Simulation summary

formula, symmetry, case, measured, functional, remark, result
AuPb4, Ccce, -, -, DFT-r2SCAN, -, electronic density of states near the Fermi level (within about 0.2 eV) 0.501 states/eV per atom
MgZnO2, P3m1, -, -, DFT (LDA), -, heat of formation -2.36 eV per atom
CaCl2-type CaBr2, Pnnm, -, -, MACE-MPA-0 (machine-learned potential), doubtful, lowest zone-centre optic mode frequency (negative when imaginary) 15.58 cm^-1
LiCoOS, R3m, at 8 GPa, -, DFT-PBEsol, -, mean atomic volume 10.1 Å³/atom
Hf7ZrN8, P-6m2, +1% biaxial strain in the (10-10) plane, -, DFT-PBEsol, -, c lattice constant 21.76 Å; mass density 13.04 g/cm³; average nearest-neighbor distance ⟨dNN⟩ 2.246 Å; shortest N–X distance (X in the first shell) 2.239 Å; longest N–X distance (X = first-shell neighbor) 2.292 Å; strain perpendicular to the (10-10) plane -0.527 %
Ga2NAs, R3m, -, -, DFT-HSE06, -, computed electronic band gap 0.00 eV
Zn3Hg3Se2Te4, P3m1, -, -, DFT (LDA), doubtful: it includes the strain energy of another functional's geometry, heat of formation -0.28 eV per atom
AgSbSSe, R3m, -, -, LAK, doubtful, effective mass of electrons 0.93 m_0
TaWS2Se2, P3m1, -3% biaxial strain in the (0001) plane, -, WC, -, electronic density of states near the Fermi level (within about 0.2 eV) 0.464 states/eV per atom
hexagonal diamond Si, P6_3/mmc, -, "highest zone-centre phonon 516 cm⁻¹ (4-layer polytype, powder, Raman at room temperature)", DFT-PBE, without LO-TO splitting, ω_max(Γ) 506 cm^-1
Zn6S2Se3Te, Cm, -2.4% uniaxial strain along [010], -, DFT-PBEsol, -, a-axis length 13.19 Å; cell length b 3.882 Å; c lattice constant 11.36 Å; mass density 5.185 g/cm³; average nearest-neighbor distance ⟨dNN⟩ 2.383 Å; shortest S–X distance (X in the first shell) 2.318 Å
SrMn2As2, P-3m1, +1% biaxial strain in the (0001) plane, "unstrained SrMn2As2 (trigonal CaAl2Si2-type, P-3m1): ordered moment 3.6 μB (for Mn, neutron diffraction)", DFT-PBEsol, not the ground state, electronic density of states near the Fermi level (within about 0.2 eV) 0.802 states/eV per atom; DOS spin polarization near EF -21.32 %; maximum site-projected spin moment 2.456 Bohr magnetons; energy difference ΔE with respect to the unstrained lattice 1.234 meV per atom; mean in-plane normal stress in the tension-positive convention 1.117 GPa
BeSiP2, P-6m2, -, -, optB88-vdW, -, computed electronic band gap 0.00 eV
Ga2PSb, P3m1, -, -, PET-OMat-S (machine-learned potential), without LO-TO splitting, ω_max(Γ) 319 cm^-1
Co6AgNi, P-6m2, -, -, DFT-r2SCAN, -, electronic density of states near the Fermi level (within about 0.2 eV) 0.567 states/eV per atom; DOS spin polarization near EF -55.06 %; maximum site-projected spin moment 1.927 Bohr magnetons
YLuGa2O6, I-42m, at 10 GPa, -, DFT-PBE, -, dilatation ΔV/V -5.033 %
MgHgS2, R3m, -, -, DFT-PBE, doubtful, low-frequency dielectric constant 13.1
FeBi2SnO6, R3, -, -, SevenNet-0 (machine-learned potential), -, shear modulus (VRH average) 28.82 GPa; isotropic Young's modulus in the Voigt–Reuss–Hill (VRH) scheme 77.44 GPa; stiffness matrix element C11 152.9 GPa; stiffness matrix element C12 100.2 GPa; stiffness matrix element C13 46.56 GPa; stiffness matrix element C33 96.84 GPa
LaFe2, Fd-3m, spins alternating (001) planes, -, DFT-PBEsol, -, mass density 8.702 g/cm³; average nearest-neighbor distance ⟨dNN⟩ 2.671 Å
CSi2N4, P2_1/m, -, -, DFT-PBEsol, -, mean distance between the carbon site and the 4 closest atoms 1.525 Å
Ge3Si, R3m, +2.4% shear strain between [0001] and [11-20], -, DFT-PBEsol, -, energy difference ΔE with respect to the unstrained lattice 1.881 meV per atom; shear component of the stress tensor 1.131 GPa
InGa3Se3S, P3m1, -, -, DFT (LDA), -, effective mass of electrons 0.09 m_0
In4NP2Sb, P-4m2, -, -, DFT-PBEsol, doubtful: it includes the strain energy of another functional's geometry, heat of formation 0.02 eV per atom
VNbO4, P-4m2, at 4 GPa, -, DFT-r2SCAN, -, net magnetic moment μ 0.33 μB per atom